Calculated properties

Within PET-OMAD-S (machine-learned potential), ZrGeSiN4 [Cm] (remark: without LO-TO splitting) is found to have a highest phonon wavenumber at q = 0 (without LO–TO splitting) of 964 cm⁻¹.
Within GFN1-xTB (tight binding), NbSi₃C₂Ge₂ [P3m1] (remark: without LO-TO splitting) is found to have a highest phonon wavenumber at q = 0 (without LO–TO splitting) of 774 cm⁻¹.
AgNbP2 [R-3m] was studied in vdW-DF-C09 (remark: without LO-TO splitting), where its highest phonon wavenumber at q = 0 (without LO–TO splitting) equals 355 cm⁻¹.
A free-standing 2D crystal of indium sulfide was studied in PET-OMat-S (machine-learned potential) (remark: without LO-TO splitting), where its highest phonon wavenumber at q = 0 (without LO–TO splitting) equals 284 cm⁻¹.
otavite (cadmium carbonate) [R3̄c] was studied in PBEsol (remark: without LO-TO splitting), where its highest phonon wavenumber at q = 0 (without LO–TO splitting) equals 1389 cm⁻¹. In the lab, it shows a highest zone-centre phonon of 1393 cm⁻¹ (powder, Raman at ambient conditions).
Within PET-OMAD-S (machine-learned potential), Ge₅SSeTe₃ [I4mm] (remark: without LO-TO splitting) is found to have a highest phonon wavenumber at q = 0 (without LO–TO splitting) of 242 cm⁻¹.
HfNb5 [P2/m] was studied in PET-OMat-S (machine-learned potential) (remark: without LO-TO splitting), where its highest phonon wavenumber at q = 0 (without LO–TO splitting) equals 173 cm⁻¹.
KCo2Al9 [P6/mmm] was studied in MACE-MPA-0 (machine-learned potential) (remark: without LO-TO splitting), where its highest phonon wavenumber at q = 0 (without LO–TO splitting) equals 399 cm⁻¹.
Within PBE+D3(BJ), HfSnS₂Se₂ [P3m1] (biaxially strained by -1.5% in the (0001) plane) (remark: without LO-TO splitting) is found to have a highest phonon wavenumber at q = 0 (without LO–TO splitting) of 337 cm⁻¹.
Within PBE+D3(BJ)-ATM+SOC, cinnabar-type mercury telluride (remark: without LO-TO splitting) is found to have a highest phonon wavenumber at q = 0 (without LO–TO splitting) of 165 cm⁻¹. Experiment gives HgTe (zinc blende, F-43m) a highest zone-centre phonon of 116 cm⁻¹ (film, 1.5 K, resonant Raman scattering).
Mg₂HgZnTe₄ [Cm] was studied in PBEsol (remark: without LO-TO splitting), where its highest phonon wavenumber at q = 0 (without LO–TO splitting) equals 265 cm⁻¹.
Within MACE-MPA-0 (machine-learned potential), MoTaNbC3 [P3m1] (remark: without LO-TO splitting) is found to have a highest phonon wavenumber at q = 0 (without LO–TO splitting) of 596 cm⁻¹.